Computed values

AuNiHf2 in P4mm
functional: r2SCAN meta-GGA
electronic density of states near the Fermi level (within about 0.2 eV): 0.576 states/eV per atom
average vF: 4.119 10⁵ m/s
free-carrier plasma energy averaged over all directions: 4.131 eV
in-plane Drude plasma frequency: 4.284 eV
bare c-axis plasma frequency ωp,c: 3.807 eV
orientation-averaged ρλ product: 13.35 10⁻¹⁶ Ω m²

AlGa2P3 in I-4m2, ε_biax = -0.75% in the (001) plane
functional: r2SCAN meta-GGA
energy relative to the unstrained structure: 1.187 meV per atom
half-trace of the in-plane stress tensor (compression negative): -1.167 GPa

Nb2B in R-3m
functional: DFT (PBEsol)
min. optical phonon freq. at Γ (imag. as negative): -113.4 cm-1

BaNaP in P4/nmm
functional: DFT (PBEsol)
min. optical phonon freq. at Γ (imag. as negative): 65.87 cm-1
mean κ_lat (T = 300 K): 2.103 W/mK
lattice thermal conductivity perpendicular to the c axis at 300 K: 2.280 W/mK
c-axis κ_lat at 300 K: 1.749 W/mK
average lattice thermal conductivity of the isotopically pure crystal at 300 K: 2.107 W/mK

Ge2SSe3 in Pm
functional: rev-vdW-DF2
remark: doubtful: it includes the strain energy of another functional's geometry
E_f: -0.2 eV/atom

PtWHf2 in Fm-3m
functional: WC
E_f: -0.5 eV/atom

Na2Pb2Se3 in C2/m
functional: r2SCAN meta-GGA
remark: without LO-TO splitting
highest optical phonon frequency at Γ: 205 cm-1

Al4Ga3Sb7 in I-4m2
functional: r2SCAN meta-GGA
E_f: -0.3 eV/atom

Sn2AuRh in P-3m1
functional: rMS-RPBEl
remark: doubtful
average vF: 8.522 10⁵ m/s

Ge5STe4 in C2/m
functional: r2SCAN meta-GGA
remark: doubtful: the gap is so narrow that the bands may be inverted
harmonic mean of the directional hole effective masses: 0.019 m0

GaVO4 in I41/amd, on the lattice of ScVO4
functional: r2SCAN meta-GGA
remark: without LO-TO splitting
highest optical phonon frequency at Γ: 838 cm-1

Ag2GeS2Te in Cmc21
functional: PET-OMat-S (machine-learned potential)
Hill shear modulus: 14.16 GPa
Hill-averaged Young's modulus: 38.52 GPa
maximum phonon frequency at Γ (simulation cell): 364.9 cm-1
νH: 0.360
polycrystalline longitudinal sound velocity: 3.551 km s⁻¹
transverse wave speed cT in a polycrystalline solid: 1.660 km s⁻¹

CsLiCdS2 in I-4m2
functional: DFT (PBEsol)
static relative permittivity: 11

ZnSiN2 in I-42d, +2.4% biaxial strain in the (001) plane
functional: HSE06 hybrid DFT
calculated Eg: 4.5 eV

Sn2ZrGeO8 in I-4
functional: HSE06 hybrid DFT
E_f: -2.1 eV/atom

GaBiCl6 in P312
functional: rVV10
K0: 14 GPa

TiPdPtGa in F-43m
functional: r2SCAN meta-GGA
remark: without LO-TO splitting
highest optical phonon frequency at Γ: 205 cm-1

ScYAl2N4 in P2/m
functional: r2SCAN meta-GGA
remark: without LO-TO splitting
highest optical phonon frequency at Γ: 697 cm-1

In2CuAg in Amm2
functional: PET-OMat-S (machine-learned potential)
Hill shear modulus: 15.86 GPa
Hill-averaged Young's modulus: 43.80 GPa
νH: 0.381
polycrystalline longitudinal sound velocity: 3.148 km s⁻¹
transverse wave speed cT in a polycrystalline solid: 1.382 km s⁻¹
elastic Debye temperature θD: 171.0 K

YKSSe in R3m
functional: DFT-LDA
average electron effective mass: 0.49 m0

Ag8SF6 in R-3, under biaxial strain of +1.5% in the (10-10) plane, other dimensions fixed
functional: HSE06 hybrid DFT
calculated minimum vertical band gap: 1.313 eV

W2BiCuO8 in P1, under biaxial strain of +1% in the (001) plane, other dimensions fixed
functional: DD-r2SCANH
calculated minimum vertical band gap: 2.633 eV
measured: unstrained W2BiCuO8 (P1): smallest direct gap = 1.95 eV (powder, optical absorption)

Cd2ZnO3 in Cc
functional: MACE-MPA-0 (machine-learned potential)
remark: without LO-TO splitting
highest optical phonon frequency at Γ: 473 cm-1

Ti2CrMo3 in R-3m
functional: HSEsol
electronic density of states near the Fermi level (within about 0.4 eV): 0.424 states/eV per atom
maximum phonon frequency at Γ (simulation cell): 388.1 cm-1
ΔH_mix relative to TiCr2 (Fd-3m) and TiMo2 (Fd-3m): 15.65 meV per atom